First-principles data

Rh2PdSb (I4/mmm) was studied in PET-MAD-S 1.6 (machine-learned potential), where its C44 equals 85.08 GPa, its ν$_{VRH}$ equals 0.365, its polycrystalline longitudinal sound velocity equals 4.624 km/s, its shear sound speed (polycrystalline) equals 2.131 km/s and its Debye temperature from elastic wave velocities equals 287.0 K.
Within PET-OMAD-S (machine-learned potential), MgLi2SnSe4 (I-4) is found to have a volume of 25 Å³/atom.
Within PBEsol, the vanadium iron oxide V$_{3}$FeO$_{6}$ (R3, No. 146) (remark: doubtful: it relaxed to a cell whose proportions differ from the given one's by over 8%) is found to have an energy relative to the composition-weighted average of Fe$_{2}$O$_{3}$ and V$_{2}$O$_{3}$ in their R$\bar{3}$c forms of -37.13 meV/atom, a ν$_{VRH}$ of 0.328, a polycrystalline longitudinal sound velocity of 7.681 km/s, a shear sound speed (polycrystalline) of 3.890 km/s and a Debye temperature from elastic wave velocities of 612.3 K.
Within r2SCAN, Hg$_{4}$S$_{2}$SeTe (C2/m, No. 12) is found to have a theoretical density of 9.455 g cm⁻³, an average nearest-neighbor distance of 2.765 Å, an a-axis length of 13.51 Å, a cell parameter along the b axis of 4.015 Å, a unit cell dimension c of 7.051 Å and a conventional unit cell angle β of 99.68 degrees.
Within r2SCAN, the tin zinc oxide SnZnO$_{2}$ (I4$_{1}$/amd, No. 141) is found to have a volume of 13 Å³/atom.
Within PET-MAD-S 1.6 (machine-learned potential), TaVCN (P$\bar{3}$m1, No. 164) is found to have a C44 of 244.1 GPa, a ν$_{VRH}$ of 0.207, a polycrystalline longitudinal sound velocity of 6.932 km/s, a shear sound speed (polycrystalline) of 4.214 km/s and a Debye temperature from elastic wave velocities of 641.7 K.
Y2C (P63/mmc) was studied in PET-OMAD-S (machine-learned potential), where its E$_{form}$ equals -0.3 eV/atom.
the W-Ru-Cu compound WRu$_{2}$Cu (Ama2, No. 40) was studied in PBEsol, where its electrical resistivity at 300 K equals 30 μΩ-cm.
4H-Ag (uniaxial ε_[11$\bar{2}$0] = +2.4%, ε$_{⊥}$ = 0) was studied in HISS, where its electronic density of states near the Fermi level (within about 0.2 eV) equals 0.233 states/eV per atom, its mean Fermi velocity ⟨v$_{F}$⟩ equals 15.32 10⁵ m/s, its energy relative to the unstrained structure equals 3.807 meV/atom and its uniaxial stress σ (positive in tension) equals 2.747 GPa.
Within MACE-MPA-0+D3(BJ) (machine-learned potential), Te3SeO8 (Ama2) is found to have an E$_{form}$ of -1.1 eV/atom.
the barium calcium bromide BaCa$_{2}$Br$_{6}$ (P$\bar{3}$1m, No. 162) (uniaxial ε_[0001] = +2.4%, ε$_{⊥}$ = 0) was studied in r2SCAN (remark: without LO-TO splitting), where its ω$_{max}$(Γ) equals 207 1/cm.
Within rVV10, As4Se3SCl4 (Cm) is found to have a harmonic average of the effective mass of holes over crystal directions of 1.669 m₀, a polycrystalline shear modulus in the Voigt-Reuss-Hill approximation of 13.42 GPa, a VRH Young's modulus of 34.54 GPa, a highest Γ-point phonon frequency of the simulation cell of 288.1 1/cm, an energy relative to the composition-weighted average of AsSCl and AsSeCl in their P21/m forms of 1.203 meV/atom and a ν$_{VRH}$ of 0.287.
Within r2SCAN, Sr3LaY3O9 (R3) (on the lattice of Ba3LaY3O9) (remark: without LO-TO splitting) is found to have an ω$_{max}$(Γ) of 599 1/cm.
Within PET-MAD-S 1.6 (machine-learned potential), RaPbSO$_{6}$ (P312, No. 149) (remark: without LO-TO splitting) is found to have an ω$_{max}$(Γ) of 692 1/cm.
Within LDA, NiAs-type AlAs is found to have a volume of 18 Å³/atom. In the lab, AlAs (F-43m) shows a volume of 22.67 Å³/atom (diffraction).
Li2AgPSe4 (I-42m) was studied in PBEsol, where its E$_{form}$ equals -0.5 eV/atom.
Within PBEsol, the yttrium hafnium oxide Y$_{2}$Hf$_{2}$O$_{7}$ (C2/m, No. 12) is found to have a volume of 16 Å³/atom.
Within PET-MAD-S 1.6 (machine-learned potential), the Sr-Mg-Pt-Sn compound SrMgPt$_{2}$Sn (I$\bar{4}$m2, No. 119) is found to have a C44 of 33.04 GPa, a ν$_{VRH}$ of 0.339, a polycrystalline longitudinal sound velocity of 3.638 km/s, a shear sound speed (polycrystalline) of 1.794 km/s and a Debye temperature from elastic wave velocities of 213.1 K.
the Sc-Ti compound ScTi$_{5}$ (P$\bar{6}$2m, No. 189) was studied in vdW-DF-cx, where its electronic density of states near the Fermi level (within about 0.2 eV) equals 1.029 states/eV per atom.
V3N2 (R-3c) was studied in PBEsol, where its E$_{form}$ equals -1.2 eV/atom.
Within r2SCAN, Sc$_{2}$GeSe (R$\bar{3}$m, No. 166) (lattice parameters set to Sc$_{2}$GeS values) is found to have a ρ$_{ph}$(300 K) in the ab plane of 18.25 μΩ-cm, an e-ph resistivity at 300 K (I ∥ c) of 20.65 μΩ-cm, a λ$_{ep}$ of 0.130 and a conduction-electron mean free path at 300 K of 20.45 nm.
Within PBEsol, Sc2HfCu (P4/mmm) is found to have a minimum optical phonon frequency ω$_{min}$ at the Γ point (imaginary modes negative) of 105.7 1/cm, a ρ$_{ph}$(300 K) in the ab plane of 31.96 μΩ-cm, an e-ph resistivity at 300 K (I ∥ c) of 46.94 μΩ-cm, a λ$_{ep}$ of 0.443 and a conduction-electron mean free path at 300 K of 3.451 nm.
epsilon-Ti$_{2}$N (ε_[110] = +0.75%, uniaxial) was studied in r²SCAN-L, where its electronic density of states near the Fermi level (within about 0.2 eV) equals 0.491 states/eV per atom, its energy relative to the unstrained structure equals 0.706 meV/atom and its uniaxial stress σ (positive in tension) equals 2.697 GPa.
L10 NiFe (P4/mmm) (+1.5% biaxial strain in the (110) plane, other dimensions held) was studied in r2SCAN, where its electronic density of states near the Fermi level (within about 0.2 eV) equals 0.654 states/eV per atom, its mean Fermi velocity ⟨v$_{F}$⟩ equals 4.758 10⁵ m/s, its DOS spin polarization near E$_{F}$ equals -54.68 % and its largest atomic spin magnetic moment equals 3.006 Bohr magnetons. In the lab, unstrained Fe0.5Ni0.5 (alloy, Fm-3m) shows an ordered moment of 2.6 μB (for Fe, neutron diffraction and magnetometry).
IrPtGe (F-43m) was studied in PBEsol, where its compression modulus equals 232 GPa.
Lu$_{3}$GaC$_{2}$F$_{4}$ (Cm, No. 8) was studied in PBEsol, where its E$_{form}$ equals -2.1 eV/atom.
Cs$_{6}$B$_{2}$SO$_{5}$ (Pm, No. 6) was studied in r2SCAN, where its effective mass of electrons equals 0.75 m₀.
the Fe-Mn compound FeMn$_{4}$ (I4/m, No. 87) (lattice parameters set to FeNi$_{4}$ values) was studied in r2SCAN (remark: doubtful: the cells may be in different spin or electronic states, so their differences needn't come from the stated change), where its electronic density of states near the Fermi level (within about 0.2 eV) equals 1.041 states/eV per atom and its DOS spin polarization near E$_{F}$ equals 7.92 %.
Within PET-MAD-S 1.6 (machine-learned potential), the gold silver bromide AuAgBr$_{6}$ (R$\bar{3}$, No. 148) (remark: without LO-TO splitting) is found to have an ω$_{max}$(Γ) of 202 1/cm.
Within r2SCAN, YAlO3 (P3m1) (-1% biaxial strain in the (0001) plane) is found to have an a-axis length of 3.273 Å, a unit cell dimension c of 6.529 Å, a theoretical density of 4.493 g cm⁻³, an average nearest-neighbor distance of 1.945 Å, a shortest Al–neighbor distance in the first coordination shell of 1.757 Å and a d$_{max}$ from Al to its first coordination shell of 1.909 Å. When unstrained YAlO3 (orthorhombic perovskite, Pnma) is measured, the density is 5.35 g/cm³.
Within LDA, K$_{3}$H$_{3}$BrCl$_{2}$I$_{3}$ (P1, No. 1) (remark: doubtful) is found to have a harmonic average of the effective mass of holes over crystal directions of 1.275 m₀.
Within DD-r²SCANH, YHOSe (P2$_{1}$/m, No. 11) (ε$_{biax}$ = -3% in the (001) plane) is found to have a calculated band gap E$_{g}$ of 3.5 eV.